Computed values

Compound & Symmetry & Case & Functional & Remark & Result & observed \\
\hline
cubic Y3Tl & Pm-3m & - & PBEsol+SOC & - & density of states within about 0.2 eV of the Fermi level 1.433 states/eV per atom & - \\
rhombohedral VMn3Se6 & R-3 & - & r2SCAN meta-GGA & - & density of states within about 0.2 eV of the Fermi level 0.489 states/eV per atom; spin polarisation near the Fermi level 99.98 %; largest spin moment on one atom 4.127 μB & - \\
Hf2NbGa2 & P4/mbm & - & BLYP & - & density of states within about 0.2 eV of the Fermi level 0.875 states/eV per atom & - \\
Nb4Ag & I4/m & - & r2SCAN meta-GGA & - & density of states within about 0.2 eV of the Fermi level 0.833 states/eV per atom; shear modulus (Hill average) 50.69 GPa; Young's modulus (Hill average) 137.4 GPa; elastic constant C11 222.3 GPa; elastic constant C12 113.4 GPa; elastic constant C13 130.8 GPa & - \\
hexagonal UReB3 & P6_3/mmc & biaxial ε∥ = +3.6%, (0001) plane & LDA (VWN) & - & density of states within about 0.2 eV of the Fermi level 0.852 states/eV per atom & - \\
monoclinic GeSe3 & P2_1/m & biaxial ε∥ = -1.6%, (001) plane & LAK & - & density of states within about 0.2 eV of the Fermi level 0.093 states/eV per atom & - \\
MgWMn2B4 & Pmmm & - & HISS & - & density of states within about 0.2 eV of the Fermi level 0.198 states/eV per atom; shear modulus (Hill average) 188.1 GPa; Young's modulus (Hill average) 440.5 GPa; Poisson's ratio (Hill average) 0.171; longitudinal speed of sound in a polycrystal 7.644 km/s; transverse speed of sound in a polycrystal 4.816 km/s & - \\
tetragonal SnIn2Se2Te2 & I-4m2 & - & r2SCAN meta-GGA & doubtful & density of states within about 0.2 eV of the Fermi level 0.280 states/eV per atom & - \\
orthorhombic UGe2 & Cmmm & - & DFT-LDA & - & density of states within about 0.2 eV of the Fermi level 1.831 states/eV per atom; spin polarisation near the Fermi level 52.05 %; largest spin moment on one atom 1.283 μB & ordered moment 1.5 μB (orthorhombic, single crystal, for U) \\
orthorhombic Mn4SSe2Te & Pmm2 & under 2 GPa pressure & GGA-PBEsol & - & density of states within about 0.2 eV of the Fermi level 0.703 states/eV per atom; spin polarisation near the Fermi level -32.42 %; largest spin moment on one atom 4.120 μB & - \\
tetragonal Sc5Ni4Ga & P4/mmm & - & vdW-DF2 & doubtful & density of states within about 0.2 eV of the Fermi level 0.715 states/eV per atom & - \\
orthorhombic Ge5Si4C & Imm2 & - & OFR2 & - & density of states within about 0.2 eV of the Fermi level 0.085 states/eV per atom & - \\
tetragonal V5S4 & I4/m & ε_[001] = -0.5%, uniaxial & GGA-PBEsol & - & density of states within about 0.2 eV of the Fermi level 0.610 states/eV per atom; energy relative to the unstrained cell 0.282 meV/atom; uniaxial stress, positive in tension -1.244 GPa & - \\
TiTe2 & P63mc & - & DFT-LDA & - & density of states within about 0.2 eV of the Fermi level 0.523 states/eV per atom & - \\
monoclinic Hf2S2SeTe & Cm & - & rev-vdW-DF2 & - & density of states within about 0.2 eV of the Fermi level 0.100 states/eV per atom & - \\
tetragonal Ta4V5 & I4/mmm & - & SCAN & - & density of states within about 0.2 eV of the Fermi level 1.518 states/eV per atom & - \\
LaRhNiSnSb & P4/nmm & -1% biaxial strain in the (100) plane & BEEF-vdW & - & density of states within about 0.2 eV of the Fermi level 0.716 states/eV per atom; energy relative to the unstrained cell 2.398 meV/atom; mean in-plane stress, positive in tension -1.804 GPa & - \\
Ru3GaC & Pm-3m & on the lattice of Co3GaC & AM05 & - & density of states within about 0.2 eV of the Fermi level 0.735 states/eV per atom & - \\
tetragonal SrAuAl2Ge & I4mm & under 1.5 GPa pressure & LAK & - & density of states within about 0.2 eV of the Fermi level 0.228 states/eV per atom & - \\
Zn3Sb2 & C2/m & -2.4% biaxial strain in the (010) plane & r2SCAN meta-GGA & - & density of states within about 0.2 eV of the Fermi level 0.035 states/eV per atom; energy relative to the unstrained cell 8.871 meV/atom; mean in-plane stress, positive in tension -2.257 GPa & - \\
orthorhombic Co7Rh & Imm2 & - & r2SCAN meta-GGA & - & density of states within about 0.2 eV of the Fermi level 0.808 states/eV per atom; spin polarisation near the Fermi level -64.44 %; largest spin moment on one atom 1.936 μB & - \\
CaPtGe2 & R-3m & - & HSE06 hybrid DFT & - & density of states within about 0.2 eV of the Fermi level 0.237 states/eV per atom; mean Fermi velocity 9.515 10⁵ m/s & - \\
Sc3Co2Zn & P4/mmm & - & HISS & - & density of states within about 0.2 eV of the Fermi level 0.386 states/eV per atom; spin polarisation near the Fermi level 47.78 %; largest spin moment on one atom 1.621 μB & - \\
tetragonal Ag2NiAu & P4/mmm & - & HSE06 hybrid DFT & doubtful: the average over energy may be far from the value at the Fermi level itself, and can even change the other way & density of states within about 0.2 eV of the Fermi level 0.390 states/eV per atom & - \\